crystal  symmetry  system  method  remark  result  lab value
W₅CoTa₄  No. 123  constrained to the Ta₄NbW₅ lattice  DFT-r2SCAN  -  density of states within about 0.2 eV of the Fermi level 0.547 states/eV per atom; spin polarisation near the Fermi level 6.70 %; largest spin moment on one atom 1.858 μB  -
Cu2ZnGeTe3Se  P1  P1 order with 42% unlike pairs  DFT-PBEsol  -  volume 25.3 Å³/atom  -
AlNb₂N  No. 194  biaxially strained by -2.4% in the (10-10) plane  DFT-r2SCAN  -  lattice constant c 14.10 Å; density 6.931 g/cm³; mean distance to the nearest neighbour 2.329 Å; shortest distance from N to its first shell of neighbours 2.179 Å; longest distance from N to its first shell of neighbours 2.190 Å; strain normal to the (10-10) plane 2.293 %  -
NiAs-type MgTe  -  biaxially strained by +1.5% in the (0001) plane  LDA (VWN)  -  hole mass (harmonic mean over directions) 0.257 m_e  -
CaO  No. 221  at p = 6 GPa  HSE06+BSE  -  binding energy of the lowest direct exciton 0.366 eV; energy of the lowest bright exciton 4.428 eV; refractive index at 589 nm with excitons 2.158  CaO (lime, cubic, Fm-3m) at ambient pressure: refractive index = 1.84 (at 589 nm)
PbRhF6  R-3m  -  AM05  doubtful: the smearing may have much effect on the result  net moment 0.11 μB/atom  -
cubic ZrMgF₆  -  -  DFT-HSE06  -  volume 15.9 Å³/atom  -
Pd₃S  No. 63  under uniaxial strain of -3% in the [100] direction  HISS  -  calculated band gap 0.00 eV  -
Sn₂Mo₁₅Se₁₉  No. 167  biaxially strained by -2% in the (0001) plane  mBEEF  -  calculated band gap 0.00 eV  -
KrF₃  No. 14  at p = 1.5 GPa  HSE06+D3(BJ)  -  calculated band gap 4.85 eV  -
Ti₂WVC₄  No. 166  -  DFT-r2SCAN  -  volume 9.9 Å³/atom  -
Cr₂La₂CSi₂  No. 139  -  vdW-DF3-opt2  -  density of states within about 0.2 eV of the Fermi level 0.894 states/eV per atom  -
AuCaSb  No. 186  biaxially strained by +0.8% in the (10-10) plane  PET-OMat-S (machine-learned potential)  -  volume 25.7 Å³/atom  unstrained AuCaSb (P63/mmc): volume = 23.85 Å³/atom (diffraction)
CuMo₂Al₃  No. 123  biaxially strained by +1% in the (001) plane  r²SCAN+D3(BJ)-ATM  -  volume 14.8 Å³/atom  -
Ru₃FeSc₂C₂P₂  No. 8  biaxially strained by -0.8% in the (100) plane  vdW-DF2  -  calculated band gap 0.00 eV  -
Tb₂O₂Te  No. 139  -  PBE0  -  calculated band gap 2.62 eV  -